beta-Ga2Se3 / GGA-PBE / atomic volume: 26 Å³ per atom [experiment: volume 24.56 Å³/atom (diffraction)]
rutile VO2, neutral O vacancy defect, 24-atom host supercell, O-rich regime / GGA-PBEsol / defect formation enthalpy ΔHf: 3.9 eV
Al3AsSb2 (010) surface (#44), 12.7 Å thick film / PBE+D3 / E_vac − E_CBM: 4.1 eV
tantalum iridium silicide (TaIrSi) (#62), Fe dopant on an Ir site, 1 out of 8 / GGA-PBEsol / cell parameter a: 6.342 Å / lattice parameter b: 3.772 Å / lattice constant c: 7.220 Å / average of the 4 shortest interatomic distances from the doping site: 2.328 Å / relative change in mean atomic volume: -1.215 %
tungsten ruthenium nitride (WRuN) (#129), (100) face, 5.7 Å thick film / PBE+rVV10L (remark: doubtful: it includes the strain energy of another functional's geometry) / γ_surf: 2.7 J m-2
ordered Mg0.5Cd0.5Cl2 (#13), two-dimensional (2D) nanosheet, 1 layer thick / PBE+D3(BJ) / formation energy from the elements: -1.6 eV atom⁻¹
hafnium tantalum nitride (HfTaN2) (#187), (11-20) face, 4.5 Å thick film / LDA / N(E) within ~0.2 eV of EF: 0.705 states/eV per atom
tin platinum selenide (SnPtSe4) (#10) / PET-OMAD-S (machine-learned potential) (remark: doubtful: it includes the strain energy of another functional's geometry) / formation energy from the elements: -0.4 eV atom⁻¹
rock-salt SnTe (110) surface, 11.3 Å thick film / PET-MAD-S 1.6 (machine-learned potential) / γ_surf: 0.4 J m-2
CdPtF6 (R-3), neutral Cd interstitial, 32-atom cell / GGA-PBE / largest host-atom relaxation distance: 0.966 Å
ordered GaTe0.5Se0.25S0.25 (#156) / PBE+D3(BJ) / cell parameter a: 3.899 Å / lattice constant c: 16.14 Å
ordered Si1.5Ge1.5N4 (#6), Al dopant on a Ge site (site 3 of 3), Al doping level: 8.33% / PBE+D3(BJ) (remark: doubtful: the moment doesn't fit the electron count, so bands are partly filled on this k-mesh) / net μ_spin per cell: 0.673 μ_B / max. atomic spin moment ms: 0.072 μ_B
GeBiSbTe4 (#160), two-dimensional (2D) nanosheet, 2L / LDA (remark: doubtful) / WF: 4.7 eV
SrCa4S5 (R-3m), (11-20) surface, 6.1 Å film / SevenNet-l3i5 (machine-learned potential) / γ_surf: 0.9 J m-2
intermetallic TiCo (#221) / GGA-PBE (remark: doubtful) / spin polarization near EF: 21.04 %
ZrSiO4, slab model of the (001) surface, thickness ≈ 8 Å, Se substituted for the outermost O / HSE06@PBE / E_vac − E_CBM: 3.8 eV
Pb3Se2Te (Immm), (100) surface, 6.7 Å film / GGA-PBE / ionization potential: 4.4 eV
K4Na4AsPCl2 (#6) / SCAN / calculated widest gap in the density of states around EF: 0.266 eV / calculated energy separation between the highest filled and lowest empty states: 0.266 eV
Hf2Ti6CN7 (#139), Pb dopant on a Ti site (next to 1 C and 5 N), 1 out of 12 / r²SCAN (remark: doubtful: it includes the strain energy of another functional's geometry) / substitution energy E_sub: 8.5 eV
ordered MgSn0.5Ge0.5O3 (#146), neutral Mg vacancy defect (site 2 of 2), supercell size: 40 atoms / GGA-PBE / mean radial shift ⟨Δr⟩ of the defect's first neighbours (negative if inward): 0.149 Å / largest host-atom relaxation distance: 0.280 Å
Sn2GeSiO8 (P2), neutral Sn vacancy (site 1 of 2), 48-atom cell / GGA-PBEsol / net μ_spin per cell: 4 μ_B / max. atomic spin moment ms: 0.403 μ_B
wurtzite Si0.5Ge0.5 (#186) / PET-OMAD-S (machine-learned potential) / elastic modulus C44: 40.47 GPa / Poisson's ratio νH in the Hill approximation: 0.246 / isotropic aggregate VP: 5.952 km/s / transverse sound velocity vt of the polycrystalline aggregate: 3.456 km/s / Debye temperature from elastic wave velocities: 412.6 K
niobium arsenide (NbAs2) (#12), (100) face, 12.3 Å thick film / LDA / calculated Eg: 0.0 eV [experiment: bulk NbAs2 (C2/m): band gap 0 eV (a metal, no gap)]
zinc tin nitride (ZnSnN2) (#187), (11-20) face, 3.6 Å thick film / PBE+D3 / calculated Eg: 0.0 eV